In2Cu4CaBa (space group Pmm2)
functional: HSE06
atomic volume: 22 Å³/atom

HfCu2Rb2S4 (space group C222)
functional: HSE06
calculated E_gap: 3.3 eV

Cs2RbPF6 (space group Fm-3m)
functional: SOGGA
heat of formation: -2.4 eV atom⁻¹

Cu2PS4 (space group I-42m), (001) biaxial strain, ε = -1.2%
functional: r²SCAN
remark: without LO-TO splitting
top zone-centre optical mode: 514 cm^-1

3R-TaS2, (0001) biaxial strain, ε = -1%
functional: rev-vdW-DF2
atomic volume: 19 Å³/atom
experiment: unstrained TaS2 (Fmm2): volume 35.06 Å³/atom (diffraction)

Si2SeS3 (space group C2)
functional: r²SCAN
mean κ_lat (T = 300 K): 10.54 W m-1 K-1
average lattice thermal conductivity of the isotopically pure crystal at 300 K: 10.88 W m-1 K-1

LuZr2N3 (space group I4/mmm)
functional: GGA-PBEsol
(ρλ)_ab: 8.944 10⁻¹⁶ Ω m²
product of resistivity and electron mean free path along the c direction: 14.21 10⁻¹⁶ Ω m²
VRH Poisson's ratio: 0.219
longitudinal sound speed in the polycrystalline material: 7.136 km s⁻¹
transverse sound velocity vt of the polycrystalline aggregate: 4.281 km s⁻¹
elastic-constant Debye temperature TD: 614.1 K

PbTi2Zr2P (space group I4mm)
functional: HSE06
atomic volume: 19 Å³/atom

AgAuO2 (space group Pmna)
functional: HSE06
heat of formation: 0.0 eV atom⁻¹

In2Li2STe3 (space group C2)
functional: r²SCAN
unit-cell edge length a: 13.64 Å
lattice parameter b: 6.369 Å
lattice parameter c: 6.233 Å
mass density: 4.495 g/cm^3
average nearest-neighbor distance ⟨dNN⟩: 2.586 Å
angle β between the conventional lattice vectors a and c: 116.0 degrees

CuPt-type AgPd
functional: HISS
atomic volume: 16 Å³/atom

Cu2CaSiP (space group I4mm)
functional: HSE06
calculated E_gap: 0.0 eV

Au2Y3Si (space group P4/mmm)
functional: BLYP
mean density of states in a window of roughly ±0.2 eV centred on EF: 0.807 states/eV per atom

SnAlTiPbO6 (space group Pm)
functional: r²SCAN
mean Ti–neighbor distance (5 nearest neighbors): 1.906 Å
mean Al–neighbor distance (5 nearest neighbors): 1.891 Å

InTaS2 (space group P-6m2), +1.2% [0001] uniaxial strain
functional: TPSS
atomic volume: 21 Å³/atom

CsRbAuBi (space group Ama2)
functional: GAM
remark: doubtful
hole eff. mass (directional harmonic avg.): 1.390 m₀